NaCl-type ThS: theory against experiment

Lattice constant a. Calculations give 5.688 Å with PBE0, 5.781 Å with rVV10, 5.738 Å with revPBE, 5.791 Å with LAK, 5.706 Å with r2SCAN+D4, 5.734 Å with BEEF-vdW, 5.724 Å with r²SCAN, 5.699 Å with rev-vdW-DF2, 5.716 Å with GGA-PBE, 5.627 Å with LDA, 5.672 Å with vdW-DF-cx, 5.823 Å with BLYP, 5.654 Å with GGA-PBEsol and 5.703 Å with r2SCAN0. Measurements give 5.682 Å (face-centred cubic), 5.671 Å (diffraction) and 5.68 Å (rock-salt).

Cohesive energy. Calculations give 6.53 eV/atom with GGA-PBE, 6.79 eV/atom with r2SCAN+rVV10 and 6.49 eV/atom with r²SCAN. In the lab it is 6.55 eV per atom (heat of atomization).

Debye temperature. Calculations give 244 K with r²SCAN. In the lab it is 233 K (average mass model, X-ray diffraction).